Computed values

1. Cs2Ti2O5 (C2/m): PBEsol energy of formation -2.73 eV/atom
2. GdSnS (P4/nmm): HSE06 energy of formation -1.16 eV/atom
3. SrP2O6 (strontium metaphosphate) (P-31m): r2SCAN+D4 energy of formation -2.56 eV/atom; vs expt.: SrP2O6 (phase not stated): formation enthalpy -587.5 kcal/mol, or -2.831 eV/atom (derived from vapour pressure data, Knudsen effusion)
4. ordered In0.5Al0.5S (C2/m): PET-OMAD-S (machine-learned potential) energy of formation -0.79 eV/atom
5. Ti2ZnGe (P4/mmm): RPA@r2SCAN energy of formation -0.41 eV/atom
6. Cs2CaZn2Se3S (Cm): PET-OMat-S (machine-learned potential) energy of formation -1.21 eV/atom
7. A15 trimolybdenum silicide (Pm-3n): LDA energy of formation -0.38 eV/atom; vs expt.: formation enthalpy -125.2 kJ/mol, or -0.3244 eV/atom (298 K, combustion calorimetry)
8. half-Heusler YPdSb (F-43m): HSE06 energy of formation -1.38 eV/atom
9. TaGeP (P4/nmm): r2SCAN energy of formation -0.48 eV/atom
10. HfZrCN (P4/mmm): LDA energy of formation -1.63 eV/atom
11. KRuSe2 (R3m): SCAN (remark: doubtful: it includes the strain energy of another functional's geometry) energy of formation -0.60 eV/atom
12. Ba2NiSeO6 (Fm-3m): r2SCAN (remark: not the ground state) energy of formation -1.86 eV/atom
13. InAl2AsSb2 (P3m1): PET-MAD-S 1.6 (machine-learned potential) energy of formation -0.29 eV/atom
14. Hf4PtRh (P4/mmm): optB88-vdW (remark: doubtful: it includes the strain energy of another functional's geometry) energy of formation -0.73 eV/atom
15. CaClI (C2/m): r2SCAN+D3(BJ) energy of formation -2.44 eV/atom
16. LaTaSbO (P4/nmm): HSE06 energy of formation -1.79 eV/atom